Relaxed structures from a DFT study of Br on As's site in AlAs (F-43m)

They can include metastable forms and reference structures, such as a clean host or a free molecule. Learned potentials proposed many of the starting structures, and made any amorphous part.

A periodic cell (Al27As26Br, charge +1, atomic moments summing to 0.3 μB), relaxed in r2SCAN:
54
Lattice="-8.5181 0 8.5181 0 8.5181 8.5181 -8.5181 8.5181 0" pbc="T T T"
Al -2.872 5.683 2.852
Al -0.141 2.973 2.969
Al -5.571 8.409 2.988
As -4.294 4.26 4.261
As -7.157 7.091 4.253
As -9.977 9.919 4.255
Al -2.874 2.841 5.685
Al -5.701 5.682 5.686
Al -0.038 5.678 5.691
Al -8.548 8.522 5.697
Al -2.825 8.477 5.727
Al -5.716 11.331 5.698
As -7.162 4.261 7.087
As -9.983 7.098 7.087
As -4.303 7.095 7.115
As -12.819 9.915 7.095
As -7.138 9.933 7.111
As -9.972 12.771 7.097
Al -0.631 7.924 7.927
Al -5.588 2.97 8.413
Al -8.557 5.697 8.517
Al -2.852 5.689 8.509
Al -11.378 8.519 8.524
Al -5.727 8.504 8.518
Al -8.567 11.346 8.511
Al -2.914 11.35 8.526
Al -5.733 14.162 8.522
As -9.986 4.258 9.914
As -12.825 7.092 9.917
As -7.141 7.096 9.936
As -9.97 9.932 9.936
As -4.319 9.935 9.935
As -7.143 12.755 9.933
Br -15.606 9.941 9.974
As -12.798 12.782 9.968
As -10.01 15.594 10.01
Al -5.716 5.691 11.349
Al -8.559 8.506 11.347
Al -8.553 14.162 11.345
Al -2.913 8.525 11.357
Al -11.375 11.338 11.358
Al -5.717 11.356 11.36
As -9.956 7.091 12.768
As -12.769 9.943 12.82
As -7.142 9.935 12.757
As -15.614 12.78 12.787
As -9.978 12.779 12.775
As -12.811 15.616 12.782
Al -5.72 8.525 14.16
Al -8.55 11.352 14.16
Al -11.402 14.186 14.195
As -9.989 10.022 15.602
As -12.823 12.774 15.616
As -15.588 15.59 15.577
